Crystal & Space group & Case & Theory & Remark & Result & experiment \\
\hline
α-silver aluminium oxide & - & - & HSE06@PBE & - & calculated widest gap near the Fermi level 2.737 eV; calculated gap between filled and empty levels 2.737 eV & optical gap = 3.6 eV (powder, diffuse reflectance) \\
bismuth(III) bromide (BiBr3) & C2/m & Sn replacing Bi (Sn_{Bi}), 1 out of 8 & PBEsol+D3 & - & calculated widest gap near the Fermi level 1.446 eV; calculated gap between filled and empty levels 0.141 eV & - \\
AlGaSc2O6 & R3 & Pb replacing Al (Pb_{Al}), 1 out of 4 & DFT (PBE) & - & calculated widest gap near the Fermi level 2.269 eV; calculated gap between filled and empty levels 0.133 eV & - \\
PbCu2GeS4 & I-4 & -1.2% biaxial strain in the (001) plane, indexed on the ordered cell & DFT (LDA) & - & calculated widest gap near the Fermi level 0.370 eV; calculated gap between filled and empty levels 0.370 eV & unstrained PbCu2GeS4 (phase not stated): band gap = 1.55 eV (trigonal) \\
SnSiO4 & P-421m & Nb replacing Sn (Nb_{Sn}), 1 out of 4 & HSE03 & doubtful & calculated widest gap near the Fermi level 1.881 eV & - \\
ZrLi2TeO6 & R3 & neutral missing Zr atom (v_{Zr}), cell size N_atoms = 40 & DFT (PBE) & - & calculated widest gap near the Fermi level 2.125 eV; calculated gap between filled and empty levels 0.000 eV & undoped ZrLi2TeO6 (R3): band gap = 4.08 eV \\
GaInPAs & R3m & - & PBE0@PBE & - & calculated widest gap near the Fermi level 1.349 eV; calculated gap between filled and empty levels 1.349 eV & - \\
alpha-trisilicon tetranitride & - & neutral missing Si atom (v_{Si}) (site 2 of 2), cell size N_atoms = 28 & DFT (LDA) & - & calculated widest gap near the Fermi level 3.449 eV; calculated gap between filled and empty levels 0.000 eV & undoped Si3N4 (P31c): optical gap = 5.6 eV (powder, diffuse reflectance edge) \\